DFT results

When Fe2TeO6 (P42/mnm) is measured, the volume is 10.71 Å³/atom (diffraction). According to DFT (PBEsol), Fe2TeO6 [P42/mnm] (remark: doubtful) has a mean atomic volume of 9.8 Å^3/atom.

At the HSE12s level, HfV5 [Cmmm] shows a mean density of states in a window of roughly ±0.2 eV centred on EF of 1.208 states/eV per atom.

According to r2SCAN meta-GGA, Ga2In4AgLa [No. 123] has a heat of formation of -0.35 eV per atom.

At the r2SCAN meta-GGA level, In4NPBi2 [No. 156] (remark: doubtful: this method may have relaxed the cell to another structure than the given one) shows a mean atomic volume of 28.3 Å^3/atom.